First-principles data

Calculations on TaWSSe3 [P3m1] (-3% axial strain in the [11-20] direction) with vdW-DF-cx yield an electronic DOS in a window of about ±0.2 eV centered on the Fermi energy of 0.439 states/eV per atom.
Calculations on SrHfTa2O8 [Cm] (under biaxial strain of +1.5% in the (001) plane, other dimensions fixed) with DFT-PBEsol yield a strain-induced change in total energy of 4.122 meV per atom and an average in-plane normal stress (+ tensile, − compressive) of 3.490 GPa.
Calculations on PtCu6 [R-3m] ((0001) plane strained biaxially by -2%) with EAM (force field) yield a strain-induced change in total energy of 8.638 meV per atom and an average in-plane normal stress (+ tensile, − compressive) of -6.113 GPa.
Calculations on GaBNAs [P-6m2] (at 2 gigapascals) with r²SCAN+D3(BJ) yield an average volume per atom of 16.1 Å^3/atom.
Calculations on Ga4Te2SeS [P3m1] ((0001) plane strained biaxially by -2.4%) with PET-MAD-S 1.6+D3(BJ) (machine-learned potential) yield an average volume per atom of 25.5 Å^3/atom.
With DFT (LDA), we obtain for NaTlF4 [R-3m] a ρ of 6.591 g/cm^3, a mean NN distance of 2.196 Å, a lattice parameter along the a axis of 3.880 Å, a c-axis lattice parameter of 17.59 Å and an average of the 8 shortest interatomic distances from the Tl site of 2.256 Å.
With MACE-MPA-0 (machine-learned potential), we obtain for Ba2HfNbO6 [P4/mmm] a lowest Γ-point phonon frequency excluding acoustic modes (imaginary reported as negative) of 76.14 cm⁻¹.
With DFT-PBEsol, we obtain for a sheet of WSSe (-1.6% biaxial strain in its plane) (remark: doubtful) an ionization potential of 5.73 eV.
Calculations on orthorhombic MgGeN2 [Pna2_1] with DFT (LDA) yield an average volume per atom of 11.5 Å^3/atom.
Calculations on Os3NiSb3As5 [Pm] ((001) plane strained biaxially by -1%) with PET-OMat-S (machine-learned potential) yield an average volume per atom of 18.7 Å^3/atom.
Calculations on L10 PdFe (ferromagnetic configuration) with DFT-PBE yield an electronic DOS in a window of about ±0.4 eV centered on the Fermi energy of 0.714 states/eV per atom, a degree of spin polarisation around E_F of -58.36 % and a max. atomic spin moment m_s of 2.925 μ_B. As measured, PdFe (P4/mmm) has an ordered moment of 3.01 μB (for Fe, extrapolated from room temperature to 0 K, by neutron diffraction).
Calculations on In3AlSb4 [Pmmm] with rSCAN yield an electronic DOS in a window of about ±0.2 eV centered on the Fermi energy of 0.436 states/eV per atom.
With PET-MAD-S 1.6 (machine-learned potential), we obtain for GeSi3 [P2/m] (+0.8% biaxial strain in the (001) plane) a lowest Γ-point phonon frequency excluding acoustic modes (imaginary reported as negative) of 88.08 cm⁻¹.
With DFT-PBE, we obtain for HgZn3S4 [P3m1] a calculated E_g (direct) of 0.971 eV.
With LDA (VWN), we obtain for InZn3 [Pmm2] (keeping the CdZn3 lattice) an electronic DOS in a window of about ±0.2 eV centered on the Fermi energy of 0.362 states/eV per atom and an average band velocity magnitude at E_F of 11.48 10⁵ m/s.
Calculations on TiTaSi2 [Immm] with DFT (r2SCAN) yield an electronic DOS in a window of about ±0.2 eV centered on the Fermi energy of 0.428 states/eV per atom and an average band velocity magnitude at E_F of 5.932 10⁵ m/s.